Ga7Te10 (R32), aluminum-for-gallium substitution (site 1 of 3), 1/14 substitution
functional: DFT-r2SCAN
lattice parameter a: 14.60 Å
lattice constant c: 18.07 Å
⟨d⟩ from the doped site to its 4 NNs: 2.635 Å
relative change in volume per atom: 0.269 %

BeRbF3 (P212121), (001) face, d_slab = 12.5 Å
functional: DFT-r2SCAN
electron affinity χ: 0.35 eV

AuLaAs (P3m1), (11-20) face, d_slab = 6.6 Å
functional: MS-PBEl
remark: doubtful: it includes the strain energy of another functional's geometry
surface energy γ: 0.83 J/m2

VTi2C (P63/mmc), neutral vanadium on the titanium site, 32 atoms/cell
functional: DFT-HSE06
remark: doubtful: the cells may differ in a second way, such as a distortion that only some of them made, so their differences needn't come from the stated change
density of states N(E) averaged over approximately EF ± 0.4 eV: 0.598 states/eV per atom

ZnPtHfMg (F-43m)
functional: DFT-HSE06
theoretical band gap: 0.00 eV

Mo3TiS6Te2 (P1), neutral molybdenum vacancy defect (site 3 of 3), 24-atom supercell, referenced to the pure elements
functional: r2SCAN+D3(BJ)
remark: doubtful: the cell, or its vacuum, may be too small for this result
E_f: 6.31 eV

PdTa5 (Cmmm), (010) face, d_slab = 13.5 Å
functional: DFT-r2SCAN
theoretical band gap: 0.00 eV

Sc5Pd2Au (I4/mcm), neutral Sc vacancy (12-fold site), 32-atom cell
functional: DFT-PBEsol
density of states N(E) averaged over approximately EF ± 0.4 eV: 1.155 states/eV per atom

CuRhIrBa (R3m), (11-20) face, d_slab = 4.3 Å
functional: DFT-PBEsol
density of states N(E) averaged over approximately EF ± 0.2 eV: 1.124 states/eV per atom
spin polarisation of the electronic states near the Fermi level: 1.99 %
maximum atom-resolved spin moment: 0.469 μ_B

rock-salt CrN (Fm-3m)
functional: DFT-PBEsol
remark: not the ground state
density of states N(E) averaged over approximately EF ± 0.4 eV: 1.032 states/eV per atom
spin polarisation of the electronic states near the Fermi level: 46.65 %
maximum atom-resolved spin moment: 1.683 μ_B
lab value: ordered moment 2.4 μB (for Cr, in the orthorhombic phase below the Néel point, by neutron diffraction)

VPd2 (Immm), (100) surface, 6.7 Å film
functional: DFT-PBEsol
average nearest-neighbour interatomic distance: 2.570 Å
z_max − z_min of the slab's atomic positions: 5.375 Å
shortest nearest-neighbor distance: 2.411 Å

MoTiZr3C5 (Cm), neutral carbon vacancy defect (site 2 of 5), 30-atom supercell, referenced to the pure elements
functional: DFT-PBEsol
E_f: 0.83 eV

Co2RhSc3Ge3 (Amm2), (010) face, d_slab = 16.6 Å
functional: DFT-PBEsol
surface energy γ: 2.18 J/m2

AgZr2S4 (I41/amd), hafnium-for-zirconium substitution, 1/8 substitution
functional: DFT-r2SCAN
ΔE_sub: 0.12 eV

AgK5O2Cl2 (Cmmm)
functional: DFT-r2SCAN
lattice parameter a: 9.062 Å
lattice parameter b: 10.62 Å
lattice constant c: 5.254 Å

InAuRh2 (P4/mmm), neutral rhodium vacancy defect, 32 atoms/cell
functional: mBEEF
density of states N(E) averaged over approximately EF ± 0.4 eV: 0.771 states/eV per atom